Simulation summary

2H-moly disulfide, Br dopant on a S site, 1 in every 16 substituted / LDA (VWN) / calculated largest Eg near the Fermi energy 0.450 eV / calculated energy gap between occupied and unoccupied states 0.000 eV
ZnAgGd2(1 1 0) slab (P4/mmm), slab thickness = 5.1 Å / DFT (r2SCAN) / net magnetic moment μ 4.09 μB per atom
Nb2HfN(1 0 0) slab (P4/nmm), slab thickness = 9.7 Å / mBEEF / electronic density of states near the Fermi level (within about 0.2 eV) 0.819 states/eV per atom
AgYSrSe3 (C2/m) / hybrid DFT (HSE06) / calculated largest Eg near the Fermi energy 1.583 eV / calculated energy gap between occupied and unoccupied states 1.583 eV
Pt7VGe2 (I4/mmm), Ti dopant on a vanadium site, 1 in every 5 substituted / DFT (r2SCAN) / a-axis length 3.955 Å / lattice parameter c 20.35 Å / average of the 12 shortest interatomic distances from the doping site 2.779 Å / lattice volume change on a per-atom basis 0.134 %
BaSe3 (Cmcm) / DFT (r2SCAN) / calculated largest Eg near the Fermi energy 0.449 eV / calculated energy gap between occupied and unoccupied states 0.449 eV; vs measured: BaSe3 (P-421m): band gap = 1.6 eV (powder, optical absorption edge)
L12 Co3V / MEAM (force field) / mean atomic volume 11.2 Å³/atom; vs measured: Co3V (P6/mmm): volume = 11.21 Å³/atom (diffraction)
Ti4TaRu3Cu2 (R3m), (11-20) surface, 6.5 Å film / DFT-PBEsol / γ_surf 2.23 J m-2
Cd3AlPd12 (Im-3m) / DFT-PBEsol / formation energy per atom -0.32 eV per atom
Sr2NiCuP2 (P-6m2), (11-20) surface, 9.9 Å film / PET-OMat-S (machine-learned potential) / γ_surf 0.91 J m-2
Rh2Y3 (R-3) / hybrid DFT (HSE06) / electronic density of states near the Fermi level (within about 0.4 eV) 0.552 states/eV per atom
Cd2RaSb2 (P-3m1) / DFT-PBEsol / electronic density of states near the Fermi level (within about 0.2 eV) 0.047 states/eV per atom / VRH shear modulus G 14.15 GPa / aggregate Young's modulus Y (VRH) 38.03 GPa / C11 73.74 GPa / C12 26.13 GPa / C13 24.94 GPa
NbI5 (niobium(V) iodide) (P21/c) / rev-vdW-DF2 / calculated largest Eg near the Fermi energy 0.750 eV / calculated energy gap between occupied and unoccupied states 0.750 eV; vs measured: NbI5 (phase not stated): band gap = 1.0 eV
Sc4InGaN2 (P-6m2), S substituting for N, 1 in 8 / MS-B86bl / substitution energy 0.61 eV
Sb2AsS2 (C2/m), Ta substituting for Sb (5-fold site), 1 in 12 / HSE06+D3(BJ) / substitution energy -0.14 eV
γ-H4NBr, freestanding sheet, 2-layer stack / rev-vdW-DF2 / calculated minimum direct band gap 4.380 eV
Ru7Mo (P-6m2) / PET-MAD-S 1.6 (machine-learned potential) / lowest zone-center optical phonon frequency (negative if imaginary) 53.90 1/cm
Ga4Zr5 (P63/mcm), Hg dopant on a Ga site (8-fold site), 1 in every 16 substituted / r2SCAN+SOC / substitution energy 1.04 eV
ZrNi2Sn (P63/mmc), (11-20) surface, 10.6 Å film / hybrid DFT (HSE06) / vacuum work function 4.41 eV
AgSc3Cd2 (P4/mmm) / OFR2 / electronic density of states near the Fermi level (within about 0.4 eV) 0.909 states/eV per atom
Al2Pt3Mg3 (P63/mcm) / hybrid DFT (HSE06) / electronic density of states near the Fermi level (within about 0.4 eV) 0.305 states/eV per atom
In3AuBa (Fmm2) / DFT-PBEsol / mean atomic volume 27.0 Å³/atom
SnNiSc (P-62m), neutral vacancy on the Sn sublattice, periodic cell with 27 atoms / DFT (r2SCAN) / electronic density of states near the Fermi level (within about 0.4 eV) 0.466 states/eV per atom
ZnRuO4(0 0 1) slab (P2/c), slab thickness = 10.0 Å / DFT (LDA) / calculated energy gap 0.00 eV
Hf2PSe (R3m) / hybrid DFT (HSE06) (remark: doubtful: it includes the strain energy of another functional's geometry) / formation energy per atom -1.30 eV per atom
Zn2Ni3Ti (P4/mmm) / DFT-PBEsol / formation energy per atom -0.32 eV per atom
P4Se3S3 (P21) / rev-vdW-DF2 (remark: doubtful: it relaxed to a cell whose proportions differ from the given one's by over 8%) / mean atomic volume 23.2 Å³/atom
AlCu4WTi2 (P21/m) / DFT-PBEsol / electronic density of states near the Fermi level (within about 0.4 eV) 0.668 states/eV per atom / VRH shear modulus G 52.49 GPa / aggregate Young's modulus Y (VRH) 141.8 GPa / νH 0.351 / isotropic aggregate VP 5.169 km/s / transverse sound velocity vt of the polycrystalline aggregate 2.479 km/s
K3OBr(1 0 0) slab (P4/mbm), slab thickness = 14.5 Å / DFT (LDA) / electron affinity χ 1.31 eV
In2Ag5Au (Pbam), neutral vacancy on the In sublattice, 32-atom supercell, elemental reference states / DFT (LDA) (remark: doubtful: it includes the strain energy of another functional's geometry) / E_form 1.81 eV
Li2O (dilithium oxide) (Fm-3m), (3 1 1) slab, slab thickness = 18.0 Å / HISS / calculated minimum direct band gap 4.829 eV
Zn2Fe (I41/amd) / WC / calculated energy gap 0.00 eV